Comparing methods with experiment: net moment

monoclinic BaIrO3 (C2/m)
- calculated, DFT (r2SCAN): 0 μB/atom
- lab: 0.006 μB/atom (a weak ferromagnet's, saturated only at 20 T, at 5 K)

Fe3NiN (Pm-3m)
- calculated, DFT (PBEsol): 1.525 μB/atom
- calculated, WC: 1.569 μB/atom
- calculated, DFT (LDA): 1.183 μB/atom
- calculated, DFT (PBE): 1.538 μB/atom
- calculated, DFT (r2SCAN): 1.774 μB/atom
- lab: 1.43 μB (saturation moment per atom, powder)
- lab: 1.44 μB (saturation moment per atom)

α-CoV2O6 (C2/m)
- calculated, r2SCAN+U+rVV10: 0 μB/atom
- calculated, r2SCAN+rVV10: 0 μB/atom
- calculated, DFT (r2SCAN): 0.333 μB/atom
- calculated, r2SCAN+U: 0 μB/atom
- lab: 0.5 μB (saturation moment per atom, powder, in a saturating field, 2 K, SQUID-VSM)

NdCo2B2 (I4/mmm)
- calculated, hybrid DFT (HSE06): 0.631 μB/atom
- calculated, DFT (PBEsol): 0.62 μB/atom
- calculated, PBEsol+SOC: 0.624 μB/atom
- calculated, TM: 0.635 μB/atom
- calculated, PBEsol+U: 0.612 μB/atom
- lab: 0.252 μB (saturation moment per atom)

triple perovskite Ba3NiNb2O9
- calculated, PBE+U: 0.133 μB/atom
- calculated, r2SCAN+U: 0 μB/atom
- calculated, DFT (PBEsol): 0.133 μB/atom
- calculated, DFT (r2SCAN): 0 μB/atom
- calculated, hybrid DFT (HSE06): 0.133 μB/atom
- lab: 0.1467 μB (saturation moment per atom, polycrystal, in a saturating field, 1.4 K, high-field DC magnetization)

GdFe3 (R-3m)
- calculated, PBEsol+U: 2.958 μB/atom
- calculated, DFT (PBEsol): 2.932 μB/atom
- lab: 0.4025 μB (saturation moment per atom, 2 K, SQUID magnetometry)
- lab: 0.468 μB (saturation moment per atom)

EuPdPb (Pnma)
- calculated, DFT (PBE): 2.32 μB/atom
- calculated, PBE+U: 2.377 μB/atom
- lab: 2.133 μB (saturation moment per atom, powder, in a saturating field, 3 K, vibrating sample magnetometry at 80 kOe)

B20 MnSi (P213)
- calculated, PBE0: 0.01 μB/atom
- calculated, DFT (r2SCAN): 1.01 μB/atom
- calculated, DFT (PBEsol): 0.459 μB/atom
- calculated, hybrid DFT (HSE06): 1.205 μB/atom
- calculated, DFT (PBE): 0.489 μB/atom
- lab: 0.2 μB (saturation moment per atom, magnetization measurement)